First-principles data

compound & space group & system & measured & theory & remark & volume [Å³/atom] \\
\hline
ordered Sn₀.₁₂₅Si₀.₃₇₅Ge₀.₅ & No. 38 & -2% equibiaxial strain in (010) & - & DFT-LDA & - & 22.1 \\
HfRhGe & P-62m & +1% uniaxial strain along [0001] & - & MACE-MPA-0 (machine-learned potential) & - & 16.7 \\
cristobalite SiO₂ & No. 92 & - & volume 14.35 Å³/atom (diffraction) & non-SCC DFTB (tight binding) & - & 13.5 \\
BiSb & No. 160 & - & - & GGA-PBE & - & 34.4 \\
CaCuSnO₄ & No. 107 & - & - & GGA-PBEsol & - & 11.6 \\
Bi₃V₃N₈ & No. 6 & uniaxial strain ∥ [100]: -2.4% & - & PET-OMat-S (machine-learned potential) & - & 16.2 \\
Sr₂CaHf₂O₇ & No. 107 & P = 3 GPa & - & PET-MAD-S 1.6 (machine-learned potential) & - & 14.1 \\
Ba₃ZrTi₂O₉ & No. 99 & - & - & PET-OMat-S (machine-learned potential) & - & 14.0 \\
Pt₂Si & No. 194 & - & Pt2Si (I4/mmm): volume 15.49 Å³/atom (diffraction) & SevenNet-0 (machine-learned potential) & doubtful: it relaxed to a cell whose proportions differ from the given one's by over 8% & 14.8 \\
diamond cubic Si & No. 227 & - & volume 20.02 Å³/atom (298 K, diffraction) & GFN1-xTB (tight binding) & - & 22.0 \\
SrCaTi₂O₆ & No. 65 & - & - & r2SCAN+D3(BJ)-ATM & - & 11.5 \\
Rh & No. 225 & - & volume 13.75 Å³/atom (diffraction) & GGA-PBE & - & 14.2 \\
Cu3Au-type ScPt₃ & - & - & volume 15.50 Å³/atom (diffraction) & SevenNet-0 (machine-learned potential) & - & 16.1 \\
In₅Al₂P₂As₅ & No. 160 & - & - & GFN1-xTB (tight binding) & - & 25.4 \\
MgZn5O6 & R3 & -1% biaxial strain in the (0001) plane & - & rigid-ion Morse (force field) & - & 11.6 \\
WMo₂VO₈ & No. 25 & - & - & rev-vdW-DF2 & - & 11.3 \\
InAlSb2 & P3m1 & - & - & revPBE & - & 34.2 \\
ordered W₀.₇₅Mo₀.₂₅B₂ & No. 156 & - & - & MACE-MPA-0 (machine-learned potential) & - & 9.3 \\
α-Ga2O3 & R-3c & -1% uniaxial strain along [0001] & unstrained Ga2O3 (C2/m): volume 10.44 Å³/atom (273 K, diffraction) & GFN1-xTB (tight binding) & - & 10.4 \\
InAl₂BN₄ & No. 6 & - & - & PET-OMAD-S (machine-learned potential) & - & 10.4 \\
CuAl₃ & No. 166 & - & - & PET-OMat-S (machine-learned potential) & - & 15.1 \\
ordered Cd₀.₅Zn₀.₅O & No. 160 & - & - & PET-OMAD-S (machine-learned potential) & - & 13.8 \\
ZrMoSe₅ & No. 107 & - & - & GGA-PBE & - & 41.8 \\
anti-CdCl2-type Cs2O & R-3m & +2% biaxial strain in the (0001) plane & unstrained Cs2O (R-3m): volume 33.10 Å³/atom (diffraction) & AM05 & - & 36.8 \\
ordered Sn₀.₂Si₀.₈C & No. 156 & -0.75% equibiaxial strain in (0001) & - & GFN1-xTB (tight binding) & - & 11.5 \\
ordered NiSi₀.₂₅Ge₀.₇₅ & No. 6 & - & - & MACE-MPA-0 (machine-learned potential) & - & 13.3 \\
body-centered tetragonal In & - & +1.2% equibiaxial strain in (001) & unstrained In (I4/mmm): volume 26.02 Å³/atom (diffraction) & PBE+D3(BJ) & - & 26.6 \\
CdI2-type RhTe₂ & - & -2.4% equibiaxial strain in (0001) & unstrained RhTe2 (Pa-3): volume 22.27 Å³/atom (diffraction) & PBE+rVV10L & - & 23.7 \\
Ag₄CuAuIn₂ & No. 25 & - & - & vdW-DF-C09 & - & 17.5 \\
ordered Ge₀.₂₅Si₀.₇₅ & No. 12 & uniaxial strain ∥ [100]: -0.75% & - & Tersoff (force field) & - & 20.5 \\
ZrGeSi₂O₈ & No. 12 & +0.8% equibiaxial strain in (001) & - & GGA-PBEsol & - & 9.5 \\
W₃MoS₄Se₄ & No. 156 & - & - & PBE+D3(BJ) & - & 18.5 \\